Calculated properties

Crystal & Space group & System & Method & Remark & Result & measured \\
\hline
Al$_2$CdO$_4$ & P2$_1$/m & - & DD-r2SCANH & - & calculated E$_g$ (direct) 5.450 eV & - \\
RbRhS2 & R3m & - & HSEsol+SOC & - & calculated E$_g$ (direct) 2.363 eV; direction-averaged hole mass m$_h$ (harmonic mean) 1.208 m0 & - \\
ramsdellite-type O$_2$Ti & - & +3% uniaxial strain along [010], other dimensions held & mBEEF & - & calculated E$_g$ (direct) 2.994 eV & unstrained O2Ti (anatase, I41/amd): smallest direct gap = 3.5 eV \\
CSe$_2$ & Pnma & - & HSE06+D3 & - & calculated E$_g$ (direct) 3.425 eV; direction-averaged hole mass m$_h$ (harmonic mean) 1.569 m0 & - \\
bismuthinite (Bi2S3) & Pnma & -1% uniaxial strain along [001] & HSE06+D3(BJ) & - & calculated E$_g$ (direct) 2.016 eV & Bi2S3 (Pnma): smallest direct gap = 1.7 eV (electrodeposited film) \\
ilmenite CdTiO3 & R-3 & at 8 GPa & mBJ & - & calculated E$_g$ (direct) 4.324 eV & CdTiO3 (R-3): band gap = 4.03 eV (film, 174.85 nm, UV-Vis transmission) \\
Mg$_2$O$_7$Ta$_2$ & C2/m & - & B3LYP & - & calculated E$_g$ (direct) 5.864 eV & - \\
Br$_6$MgSbTl & P312 & - & HSE & - & calculated E$_g$ (direct) 3.494 eV; direction-averaged hole mass m$_h$ (harmonic mean) 1.819 m0 & - \\
La$_2$O$_4$RbTl & P-6m2 & on the lattice of CsRbLa2O4 & HSE & - & calculated E$_g$ (direct) 2.964 eV & - \\
Au$_3$NaS$_2$Se$_2$Zr & Cmm2 & - & HSE & - & calculated E$_g$ (direct) 1.242 eV; median optical excitation energy 5.055 eV & - \\
Al3Sc2In2N7 & I4/mmm & +1.5% biaxial strain in the (001) plane & GGA-PBEsol & - & calculated E$_g$ (direct) 0.712 eV & - \\
ordered Rb$_2$Zr$_{0.5}$Ti$_{0.5}$P$_2$ & I222 & - & HSE & - & calculated E$_g$ (direct) 1.209 eV; Hill-averaged shear modulus G$_H$ 9.48 GPa; aggregate Young's modulus Y (VRH) 25.03 GPa; Poisson's ratio (Voigt–Reuss–Hill average) 0.320; polycrystalline longitudinal sound velocity 3.452 km/s; S-wave velocity of the polycrystalline material 1.776 km/s & - \\
ZrTiPt2Si2 & R3m & - & HSE & - & calculated E$_g$ (direct) 2.149 eV; Hill-averaged shear modulus G$_H$ 77.15 GPa; aggregate Young's modulus Y (VRH) 202.2 GPa; single-crystal elastic constant C11 293.1 GPa; single-crystal elastic constant C12 124.3 GPa; single-crystal elastic constant C13 116.4 GPa & - \\
CsLaCdSe3 & Cmcm & - & HSE & - & calculated E$_g$ (direct) 3.087 eV & - \\
Na$_2$FeC$_5$N$_6$H$_4$O$_3$ & Pnnm & - & DSH & - & calculated E$_g$ (direct) 6.127 eV & optical gap = 2.45 eV (single crystal, along a, 100 K, polarized absorption) \\
NiAs-type BaO & P63/mmc & -0.8% biaxial strain in the (11-20) plane & HSE & - & calculated E$_g$ (direct) 3.852 eV; median optical excitation energy 9.591 eV; ΔE vs. the undeformed cell 1.230 meV atom⁻¹; average in-plane stress (tensile positive) -1.103 GPa & unstrained BaO (NaCl type, Fm-3m): smallest direct gap = 3.98 eV (single crystal, 2 K, direct gap at X point) \\
Br$_4$Si & I-43m & at 2 GPa & PBEsol+D3(BJ) & - & calculated E$_g$ (direct) 3.831 eV & - \\
BaGeNa$_2$SSe$_3$ & Cm & +2% biaxial strain in the (001) plane, other dimensions held & HSE & - & calculated E$_g$ (direct) 2.816 eV; direction-averaged hole mass m$_h$ (harmonic mean) 1.030 m0; ΔE vs. the undeformed cell 4.595 meV atom⁻¹; average in-plane stress (tensile positive) 1.251 GPa & - \\
NaLa2TaO6 & P21/c & -1.5% biaxial strain in the (001) plane & M06-HF & - & calculated E$_g$ (direct) 12.85 eV & - \\
ordered SnSe$_{0.5}$Te$_{0.5}$ & Pmn2$_1$ & +1.6% uniaxial strain along [100] & r2SCANh & - & calculated E$_g$ (direct) 1.263 eV & - \\
CaH$_3$Rb & Pm-3m & +1.6% biaxial strain in the (001) plane & HSE & - & calculated E$_g$ (direct) 4.473 eV; ΔE vs. the undeformed cell 1.500 meV atom⁻¹; average in-plane stress (tensile positive) 0.881 GPa & - \\
Pb$_3$S$_4$Sn & C2/c & -0.5% uniaxial strain along [001] & r²SCAN & - & calculated E$_g$ (direct) 0.298 eV & - \\
ordered In$_{0.25}$Al$_{0.5}$Ga$_{0.25}$Sb$_{0.75}$As$_{0.25}$ & Pm & +2% biaxial strain in the (001) plane & HSE03 & doubtful: the gap is so narrow that the bands may be crossed or inverted & calculated E$_g$ (direct) 0.132 eV & - \\
BMg$_3$N$_3$ & P4/mmm & +1% uniaxial strain along [001] & GGA-PBEsol & - & calculated E$_g$ (direct) 0.453 eV & - \\